Calculated properties

formula	space group	system	functional	remark	result	measured
BiSbSe2Te	R3m	-	MACE-MPA-0+D3(BJ) (machine-learned potential)	-	atomic volume 29 Å³ per atom	-
ordered ZnSe0.2Te0.8(1 0 0) surface	Imm2	6.4 Å film	PBE+D3	-	electron affinity χ 3.3 eV	-
O9Pb3Ti2Zr	Pmm2	N dopant on an O site (site 2 of 6), 5.56% N	PBEsol+U	doubtful: the moment doesn't fit the electron count, so bands are partly filled on this k-mesh	calculated max. energy gap near EF 2.041 eV; calculated HOMO-LUMO energy gap ΔEHL 0.000 eV	-
CdHgTe3Zn(0 1 0) surface	Imm2	6.7 Å film	HSE06@PBE	-	calculated direct band gap 1.870 eV	-
ordered Hf0.5Ti0.5N(1 1 0) surface	P4/mmm	6.6 Å film	DFT (PBE)	doubtful: it includes the strain energy of another functional's geometry	surface energy γ 1.4 J m-2	-
C2CrMo(10-10) surface	P-3m1	7.3 Å film	DFT (PBE)	doubtful	calculated band gap Eg 0.0 eV	-
CuGaMgS4Zn	I-4	-	DFT (PBEsol)	-	ΔHf -0.9 eV/atom	-
wurtzite cadmium sulfide	P63mc	In dopant on a Cd site, 1 in 18	DFT (r2SCAN)	-	substitution energy E_sub 1.0 eV	-
PbSbO2Br	I4mm	(100) surface, 3.9 Å film	DFT (PBE)	-	mean nearest-neighbour distance 2.314 Å; slab thickness between the outermost nuclei 2.514 Å; minimum distance between any two atoms 1.939 Å	-
ordered Sn0.125Ge0.75Si0.125	P3m1	neutral vacancy on the Si sublattice, 32-atom cell, from the pure elements	MACE-MPA-0 (machine-learned potential)	-	defect formation energy 0.4 eV	-
NiAs-type ZrTe	P63/mmc	Cl substituting for Te, 1 in 18	DFT (PBE)	-	electronic DOS in a window of about ±0.4 eV centered on the Fermi energy 0.493 states/eV per atom	-
Co3NiSi8	I4/mmm	neutral Co interstitial, 24-atom cell	DFT (PBEsol)	-	largest host-atom relaxation distance 0.108 Å	-
Al4Ti	R-3m	-	PET-OMAD-S (machine-learned potential)	-	ΔHf -0.1 eV/atom	-
AgGaSeTe	Cc	-	HSE06@PBE	-	calculated direct band gap 1.118 eV	-
Si4TaTi	F222	neutral vacancy on the Ti sublattice, 36-atom cell	DFT (PBEsol)	-	electronic DOS in a window of about ±0.4 eV centered on the Fermi energy 0.303 states/eV per atom	-
epsilon-gallium selenide	-	freestanding sheet, 4 layers	HSE06@PBE	-	IP 5.5 eV	GaSe (P-6m2): ionisation energy = 5.4 eV (ultraviolet photoemission in ultrahigh vacuum)